the (11-20) Cd4ZnSSe4 surface (space group R3m) (8.4 Å thin film) was studied in GGA-PBEsol, where its ionization potential equals 5.77 eV. Within r²SCAN, NbPtSi (space group Pnma) is found to have a volume of 15.2 Å³/atom. Experimentally, it has a volume of 15.00 Å³/atom (diffraction). Ba5SrLu4O10Te2 (space group I4mm) was studied in GGA-PBEsol, where its volume equals 19.6 Å³/atom. the (100) orthorhombic LaVO3 surface (8.2 Å thin film) was studied in r²SCAN (remark: not the ground state), where its electron affinity equals 3.10 eV. the (110) Mg2ScZn surface (space group P4mm) (8.9 Å thin film) was studied in GGA-PBEsol (remark: doubtful), where its density of states within about 0.2 eV of the Fermi level equals 0.818 states/eV per atom. Within OFR2, CuIr2Al4 (space group P4/mmm) (remark: doubtful: it includes the strain energy of another functional's geometry) is found to have a formation energy of -0.60 eV/atom. the (010) CaNi2P4 surface (space group Fddd) (9.2 Å thin film) was studied in r²SCAN+rVV10, where its work function equals 4.09 eV. A substitutional Ir impurity at the Pt site (site 3 of 5) in Mn3Pt12Ga (space group P4/mmm) (doped with 8.33% iridium) was studied in r²SCAN, where its density of states within about 0.4 eV of the Fermi level equals 0.629 states/eV per atom, its spin polarisation near the Fermi level equals 19.28 %, its net spin moment of the cell equals 12.93 μB and its largest spin moment on one atom equals 3.993 μB.